Simulation summary

When Ba2GeO4 (#40) is calculated with PBE0, the calculated smallest direct gap is 5.986 eV.
We ran DFT-HSE06 on LiSc2BiO6 (#146) (8 GPa) and found that its calculated band gap is 3.94 eV.
When orthorhombic tridymite (SiO2) (#20) (biaxially strained by +1% in the (001) plane) is calculated with PET-OMat-S (machine-learned potential), the volume is 15.9 Å³/atom. As measured, unstrained SiO2 (C2221) has a volume of 15.08 Å³/atom (diffraction).
When SrTa2S4O2 (C2) is calculated with DFT-PBEsol, the hole mass (harmonic mean over directions) is 0.918 m_e and the highest zone-centre vibration of the computed cell is 626.6 cm⁻¹.